Calculated properties

AM05 gives SrZrSbPO8 (space group Cm) (on the lattice of SrZrSbAsO8) (remark: doubtful) a hole effective mass (harmonic mean over directions) of 4.701 m_e. r2SCAN predicts that Cs2CaMn2Te4 (space group C2/m) (+2.4% (010) biaxial strain, out-of-plane dimension fixed) (remark: doubtful) has a hole effective mass (harmonic mean over directions) of 0.634 m_e. PBEsol predicts that CaHfN2O8 (space group P-3) (same cell size and shape as SrHfN2O8) (remark: doubtful) has a hole effective mass (harmonic mean over directions) of 1.714 m_e. LDA gives Cs2PbZn2S4 (space group C2/m) (-0.8% (001) biaxial strain) a hole effective mass (harmonic mean over directions) of 1.139 m_e. HISS predicts that K2Ge2Se5 (space group P21/c) (remark: doubtful) has a hole effective mass (harmonic mean over directions) of 2.348 m_e. r2SCAN gives AuGaS2 (space group I-42d) a hole effective mass (harmonic mean over directions) of 0.189 m_e. GLLB-SC gives ordered Mg0.125Cd0.75Zn0.125S (space group P-42m) (under 4 GPa) a hole effective mass (harmonic mean over directions) of 0.467 m_e. r2SCAN predicts that YCuTe2 (space group C2/m) has a hole effective mass (harmonic mean over directions) of 0.320 m_e, a VRH shear modulus G of 20.93 GPa, a Young's modulus E in the Hill approximation of 54.14 GPa, a Poisson's ratio (Voigt–Reuss–Hill average) of 0.294 and a longitudinal wave velocity of the polycrystalline aggregate of 3.437 km s⁻¹. r2SCAN+D3(BJ) predicts that BaP2O4H4 (space group Ccce) (-0.5% uniaxial strain along [001]) has a hole effective mass (harmonic mean over directions) of 1.514 m_e. TASK gives LaAsS4 (space group I41/a) a hole effective mass (harmonic mean over directions) of 1.031 m_e. r2SCAN+D3(BJ) predicts that Bi2S2Se (space group R-3m) has a hole effective mass (harmonic mean over directions) of 0.688 m_e. PBEsol+D3 gives ordered Cs0.5Rb1.5PI5 (space group Pmm2) a hole effective mass (harmonic mean over directions) of 1.803 m_e. r2SCAN gives chalcopyrite AgAlS2 (space group I-42d) ([110]–[001] shear strain: +1.5%) (remark: doubtful) a hole effective mass (harmonic mean over directions) of 1.280 m_e. r2SCAN+D3(BJ) gives C26H34N4 (space group P-1) (under 1 GPa) (remark: doubtful: the cell isn't fully relaxed) a hole effective mass (harmonic mean over directions) of 1.459 m_e. vdW-DF-cx predicts that MgSnN2 (space group Cm) (remark: doubtful) has a hole effective mass (harmonic mean over directions) of 1.370 m_e. rev-vdW-DF2 predicts that Hf2PtS2Se4 (space group Cm) has a hole effective mass (harmonic mean over directions) of 0.403 m_e. PBEsol predicts that MgBeZn2O4 (space group I-42m) has a hole effective mass (harmonic mean over directions) of 0.824 m_e, a VRH shear modulus G of 57.85 GPa, a Young's modulus E in the Hill approximation of 154.2 GPa, a c11 of 204.1 GPa and a c12 of 128.0 GPa. LDA gives C14H22CuN4 (space group P-1) (under 0.5 GPa) (remark: doubtful) a hole effective mass (harmonic mean over directions) of 6.399 m_e. AM05 predicts that Ag2ZnSiO4 (space group I-4) (remark: doubtful) has a hole effective mass (harmonic mean over directions) of 2.177 m_e. r2SCAN gives Lu2Sc3Ga2N7 (space group I4mm) a hole effective mass (harmonic mean over directions) of 0.340 m_e. r2SCAN gives Sr2BiTaO6 (space group Amm2) (same cell size and shape as Ba2BiTaO6) (remark: doubtful) a hole effective mass (harmonic mean over directions) of 0.727 m_e. PBEsol gives hexagonal SrNiO3 (space group P63/mmc) (-1.5% uniaxial strain along [1-100]) (remark: doubtful) a hole effective mass (harmonic mean over directions) of 3.319 m_e. r2SCAN+rVV10 gives C6H8Cl2N2Ni (space group P2/c) (remark: doubtful) a hole effective mass (harmonic mean over directions) of 2.514 m_e. r2SCAN gives Zr2NbVO8F2 (space group Cm) (remark: doubtful) a hole effective mass (harmonic mean over directions) of 6.021 m_e. SOGGA gives YTaN2O (space group Pmc21) (under 5 GPa) a hole effective mass (harmonic mean over directions) of 1.308 m_e. MS-B86bl predicts that CH7Ga3O (space group P-1) (remark: doubtful) has a hole effective mass (harmonic mean over directions) of 0.929 m_e. r2SCAN predicts that Ag3SO4F (space group P-43m) (-3.6% biaxial strain in the (001) plane, other dimensions held) has a hole effective mass (harmonic mean over directions) of 1.303 m_e, an elastic strain energy of 21.58 meV per atom and a ⟨σ∥⟩ (tension positive) of -7.101 GPa. PBEsol predicts that KTaO2 (space group R3m) has a hole effective mass (harmonic mean over directions) of 0.500 m_e, a VRH shear modulus G of 95.48 GPa, a Young's modulus E in the Hill approximation of 238.1 GPa, a c11 of 349.5 GPa and a c12 of 100.5 GPa. LAK predicts that Yb2O2Te (space group P-3m1) (under 3 GPa) (remark: 4f levels left out) has a hole effective mass (harmonic mean over directions) of 0.361 m_e. r2SCAN-L gives CaCdPH (space group P63mc) (+2% (0001) biaxial strain, out-of-plane dimension fixed) a hole effective mass (harmonic mean over directions) of 0.721 m_e, an elastic strain energy of 6.199 meV per atom and a ⟨σ∥⟩ (tension positive) of 2.658 GPa. WC gives beta-FeSi2 (+3% (100) biaxial strain) a hole effective mass (harmonic mean over directions) of 0.268 m_e. Experiment gives unstrained FeSi2 (Cmce) a hole mass of 0.9 m_e (multi-band fit to Udono's measured conductivity). LDA predicts that alpha-SnSe ([100]–[010] shear strain: +1.2%) has a hole effective mass (harmonic mean over directions) of 0.211 m_e, an elastic strain energy of 0.159 meV per atom and a tangential stress of 0.160 GPa. In experiments on unstrained SnSe (orthorhombic, Pnma), the hole mass is 0.15 m_e (density-of-states).